DFT results

HSE run on ThSi2-type YSi2 (I41/amd), +1.5% biaxial strain in the (110) plane finished: cell volume per atom = 20 Å3/atom [experiment: unstrained YSi2 (P6/mmm): volume = 17.53 Å³/atom (diffraction)]
r2SCAN-L run on AlYLaCd (No. 216) finished: cell volume per atom = 27 Å3/atom
r²SCAN run on ZnMgO2 (No. 59), +3% biaxial strain in the (100) plane finished: cell volume per atom = 10 Å3/atom
HSE run on BSi2As (No. 122), +0.5% biaxial strain in the (100) plane finished: cell volume per atom = 16 Å3/atom
HSE run on Cd4SSe2Te (No. 12) finished: cell volume per atom = 24 Å3/atom
GGA-PBEsol run on GaKMg2S4 (No. 121) finished: cell volume per atom = 23 Å3/atom
HSE run on Nb2CuS6 (No. 2) finished: cell volume per atom = 22 Å3/atom
GGA-PBEsol run on PbBa4O5 (No. 79) finished: cell volume per atom = 20 Å3/atom
GGA-PBEsol run on Ba6SeSTe4 (No. 12) finished: cell volume per atom = 39 Å3/atom
r2SCAN+D3(BJ) run on Sc3H2FBr3I3 (No. 8) finished: cell volume per atom = 22 Å3/atom
HISS run on In4N3As (No. 156), -1.2% uniaxial strain along [0001] finished: cell volume per atom = 18 Å3/atom
HSE run on In2B3P2Sb3 (No. 44) finished: cell volume per atom = 22 Å3/atom